DFT results

2H-MoSSe, two-dimensional crystal, 1-layer slab / rev-vdW-DF2 / average electron effective mass 0.54 m0
2H-copper(I) aluminate (P63/mmc, No. 194), Pt on the Cu site, 1 of 8 replaced / vdW-DF-cx+U+SOC / calculated largest energy gap near the Fermi level 1.329 eV / calculated energy gap between occupied and unoccupied states 0.000 eV
rhombohedral platinum diselenide (PtSe2) (R-3m, No. 166), two-dimensional crystal, 1-layer slab / r2SCAN (remark: doubtful: it includes the strain energy of another functional's geometry) / formation energy -0.44 eV atom⁻¹
tetragonal BaNiAuP (101) (P4/nmm, No. 129), 11.0-Å-thick slab / GAM / calculated Eg 0.00 eV
orthorhombic SnGe3 (Cmcm, No. 63) / PBEsol+D3(BJ) (remark: doubtful: it includes the strain energy of another functional's geometry) / formation energy 0.03 eV atom⁻¹
Sb4Se3Te3, Pb on the Sb site (site 2 of 4) in a sheet, 1 of 8 replaced / HSE06 / calculated largest energy gap near the Fermi level 0.777 eV / calculated energy gap between occupied and unoccupied states 0.000 eV
K2InBiBr6 (R3) / r2SCAN / a-axis length 8.067 Å / lattice parameter c 20.81 Å
rhombohedral LuTlS2 (R-3m, No. 166) / PBEsol / calculated Eg 1.04 eV
trigonal CsVS2O8 (P-3, No. 147), neutral O monovacancy (2-fold site), 36-atom supercell, referenced to the pure elements / HSE06 (remark: doubtful: it includes the strain energy of another functional's geometry) / E_form 3.10 eV
tetragonal Sn2HgS3 (100) (I4/mmm, No. 139), 5.9-Å-thick slab / r2SCAN / calculated Eg 0.00 eV
Ti3AlN2 MAX phase, neutral N monovacancy, 48-atom supercell / HSE06 / density of states N(E) averaged over approximately EF ± 0.4 eV 0.348 states/eV per atom
BaGaAl (P4/nmm), In substituting for Ga, 1 in 8 / PET-OMat-S (machine-learned potential) / energy of substitution 0.21 eV
LuPd2Si (Pnma), (100) surface, 3.6 Å film / PBEsol / surface formation energy 1.81 J/m²
monoclinic TiCuAl5 (Cm, No. 8) / EAM (force field) / volume per atom 16.2 Å3/atom
delta-strontium metasilicate / HSE06 / a-axis length 6.967 Å / length of lattice vector b 6.981 Å / lattice parameter c 9.749 Å [experimental value: a = 6.874, b = 6.894, c = 9.717 Å (on the paper's own axes)]
YSc2In3N6 (P4/mmm), neutral Y vacancy, 48-atom cell, from the pure elements / r2SCAN / E_form 9.60 eV